With HISS, we obtain for F6 K3 Zn1 (I4/m) a D(E) averaged from about 0.4 eV below to about 0.4 eV above E$_F$ of 0.475 states/eV per atom.
Calculations on La1 Pd4 Zn1 (Cmmm) with DFT (PBEsol) yield a D(E) averaged from about 0.4 eV below to about 0.4 eV above E$_F$ of 0.396 states/eV per atom.
Calculations on a Ti dopant on a Hf site (site 2 of 2) in C5 Hf2 W1 Zr2 (R3m) (x_Ti = 16.7%) with DFT-LDA (remark: doubtful: the cells may differ in a second way, such as a distortion that only some of them made, so their differences needn't come from the stated change) yield a D(E) averaged from about 0.4 eV below to about 0.4 eV above E$_F$ of 0.229 states/eV per atom.
Calculations on a Ta dopant on a Ti site in Si2 Ti1 (C2/c) (1 out of 10) with HSE03 yield a D(E) averaged from about 0.4 eV below to about 0.4 eV above E$_F$ of 0.248 states/eV per atom.
Calculations on an I dopant on a S site (site 1 of 6) in S3 Se1 V1 W1 (P3m1) (1 out of 18) with HSE06+D3(BJ) (remark: doubtful: the cell isn't fully relaxed) yield a D(E) averaged from about 0.4 eV below to about 0.4 eV above E$_F$ of 0.183 states/eV per atom, a near-E$_F$ spin polarization of -18.80 %, a net spin magnetization integrated over the cell of 6.016 μ_B and a maximum atom-resolved spin moment of 1.176 μ_B.
Calculations on a Br dopant on a Se site in Se4 Ti5 (I4/m) (1 out of 12) with SG4 yield a D(E) averaged from about 0.4 eV below to about 0.4 eV above E$_F$ of 0.701 states/eV per atom.
Calculations on a neutral vacancy on the Sb sublattice in Ag2 Sb1 Sc1 (P4/mmm) (supercell of 32 atoms) with r2SCAN+SOC yield a D(E) averaged from about 0.4 eV below to about 0.4 eV above E$_F$ of 0.396 states/eV per atom.
Calculations on a vanadium dopant on a Ni site in tetrataenite (NiFe) (x_V = 25%) with MS-PBEl (remark: doubtful) yield a D(E) averaged from about 0.4 eV below to about 0.4 eV above E$_F$ of 0.777 states/eV per atom, a near-E$_F$ spin polarization of -50.75 %, a net spin magnetization integrated over the cell of 10.02 μ_B and a maximum atom-resolved spin moment of 2.590 μ_B.
Calculations on C7 Ge1 Si7 W1 (Cm) (far configuration) with optB88-vdW yield a D(E) averaged from about 0.4 eV below to about 0.4 eV above E$_F$ of 0.198 states/eV per atom.
With OFR2, we obtain for Mo1 P2 (Cmc2$_1$) a D(E) averaged from about 0.4 eV below to about 0.4 eV above E$_F$ of 0.179 states/eV per atom.
Calculations on Pt3 Rh1 Si4 Sr2 (P$\bar{4}$m2) with DFT (PBEsol) yield a D(E) averaged from about 0.4 eV below to about 0.4 eV above E$_F$ of 0.473 states/eV per atom.
With HISS, we obtain for Sc10SbAs7Se2 (Pm) a D(E) averaged from about 0.4 eV below to about 0.4 eV above E$_F$ of 0.196 states/eV per atom and an excess enthalpy over a mechanical mixture of I4/m Sc$_5$Sb$_4$Se and I4/m Sc$_5$As$_4$Se of 14.36 meV atom⁻¹.
With DFT-LDA, we obtain for Sc1 Se1 (P6$_3$/mmc) a D(E) averaged from about 0.4 eV below to about 0.4 eV above E$_F$ of 0.681 states/eV per atom.
Calculations on an Au dopant on a Mg site (site 2 of 5) in Mg15 Mn1 (P$\bar{6}$m2) (1 out of 30) with DFT-LDA yield a D(E) averaged from about 0.4 eV below to about 0.4 eV above E$_F$ of 0.493 states/eV per atom, a near-E$_F$ spin polarization of -20.85 % and a maximum atom-resolved spin moment of 3.473 μ_B.
Experiment gives SrRuO3 (Pnma) an ordered moment of 1.4 μB (for Ru, neutron powder diffraction). Calculations on cubic SrRuO$_3$ with DFT-LDA yield a D(E) averaged from about 0.4 eV below to about 0.4 eV above E$_F$ of 0.720 states/eV per atom, a near-E$_F$ spin polarization of 3.63 % and a maximum atom-resolved spin moment of 0.604 μ_B.
With hybrid DFT (HSE06), we obtain for Al4 Co1 Ir2 Ni1 (P4/mmm) a D(E) averaged from about 0.4 eV below to about 0.4 eV above E$_F$ of 0.204 states/eV per atom, a near-E$_F$ spin polarization of 27.92 % and a maximum atom-resolved spin moment of 1.401 μ_B.
With DFT (PBEsol), we obtain for Ti5CuSb3 (P63/mcm) a D(E) averaged from about 0.4 eV below to about 0.4 eV above E$_F$ of 0.738 states/eV per atom.
With MS0, we obtain for Nb2 Ta1 W5 (I4/mmm) a D(E) averaged from about 0.4 eV below to about 0.4 eV above E$_F$ of 0.506 states/eV per atom.
Calculations on Nb substituting for W in WVO4 (P-421m) (12.5% Nb) with DFT (PBEsol) yield a D(E) averaged from about 0.4 eV below to about 0.4 eV above E$_F$ of 0.405 states/eV per atom, a near-E$_F$ spin polarization of 5.46 % and a maximum atom-resolved spin moment of 1.202 μ_B.
With DFT-LDA, we obtain for Ag1 Ga2 Sc2 (P4/mbm) a D(E) averaged from about 0.4 eV below to about 0.4 eV above E$_F$ of 0.659 states/eV per atom.
With AM05, we obtain for neutral C in an interstitial position in Nb3 Ru1 (Fm$\bar{3}$m) (supercell of 32 atoms) a D(E) averaged from about 0.4 eV below to about 0.4 eV above E$_F$ of 0.617 states/eV per atom.
Calculations on a neutral vacancy on the Ni sublattice (next to 8 Ni and 4 Sb) in Co1 Ni6 Sb1 (P4/mmm) (supercell of 32 atoms) with DFT (PBEsol) yield a D(E) averaged from about 0.4 eV below to about 0.4 eV above E$_F$ of 1.184 states/eV per atom, a near-E$_F$ spin polarization of -54.58 %, a net spin magnetization integrated over the cell of 16.24 μ_B and a maximum atom-resolved spin moment of 1.842 μ_B.
Calculations on the (001) surface of ZrBi (P213) (11.5 Å film) with r2SCAN+rVV10+SOC yield a D(E) averaged from about 0.4 eV below to about 0.4 eV above E$_F$ of 0.614 states/eV per atom.
With DFT (r2SCAN), we obtain for V2W (I4/mmm) a D(E) averaged from about 0.4 eV below to about 0.4 eV above E$_F$ of 1.177 states/eV per atom.
Calculations on C1 Nb1 Sn1 V1 (P$\bar{3}$m1) with r2SCAN+rVV10 yield a D(E) averaged from about 0.4 eV below to about 0.4 eV above E$_F$ of 0.586 states/eV per atom.
With DFT (PBEsol), we obtain for TaNb3Ga2 (Amm2) a D(E) averaged from about 0.4 eV below to about 0.4 eV above E$_F$ of 0.840 states/eV per atom and an excess enthalpy over a mechanical mixture of I4/mmm Nb$_2$Ga and I4/mmm Ta$_2$Ga of 0.550 meV atom⁻¹.
With HSE12, we obtain for Ge1 Te2 Y3 (P$\bar{3}$m1) a D(E) averaged from about 0.4 eV below to about 0.4 eV above E$_F$ of 0.266 states/eV per atom.
With DFT (r2SCAN), we obtain for N1 V8 (P4$_2$/mnm) a D(E) averaged from about 0.4 eV below to about 0.4 eV above E$_F$ of 0.988 states/eV per atom, a Hill shear modulus of 68.13 GPa, a Hill-averaged Young's modulus of 184.9 GPa, an elastic tensor component C$_{11}$ of 308.7 GPa, an elastic tensor component C$_{12}$ of 180.5 GPa and an elastic tensor component C$_{13}$ of 153.6 GPa.
With hybrid DFT (HSE06), we obtain for a neutral H interstitial in Mn2FePdNi8 (Amm2) (24-atom cell) a D(E) averaged from about 0.4 eV below to about 0.4 eV above E$_F$ of 0.182 states/eV per atom, a near-E$_F$ spin polarization of 4.67 %, a net spin magnetization integrated over the cell of 34.96 μ_B and a maximum atom-resolved spin moment of 4.003 μ_B.
Calculations on ordered AgFeRh$_4$Al$_{0.5}$Ga$_{1.5}$ (I4/mmm) with MS1 yield a D(E) averaged from about 0.4 eV below to about 0.4 eV above E$_F$ of 0.488 states/eV per atom, a near-E$_F$ spin polarization of -8.33 % and a maximum atom-resolved spin moment of 3.322 μ_B.
Calculations on a neutral Ba vacancy in BaSb2P (C2/m) (32-atom cell) with DFT (PBEsol) yield a D(E) averaged from about 0.4 eV below to about 0.4 eV above E$_F$ of 0.367 states/eV per atom.
Calculations on a neutral vacancy on the Mo sublattice (site 2 of 6) in Hf1 Mo14 V1 (Cmmm) (supercell of 32 atoms) with r2SCAN+D3(BJ)-ATM yield a D(E) averaged from about 0.4 eV below to about 0.4 eV above E$_F$ of 0.637 states/eV per atom.